Calculated properties

formula; method; V/N [Å3/atom]; measured
CsCl-type ZrRu; r2SCANh; 17; volume 17.21 Å³/atom (diffraction)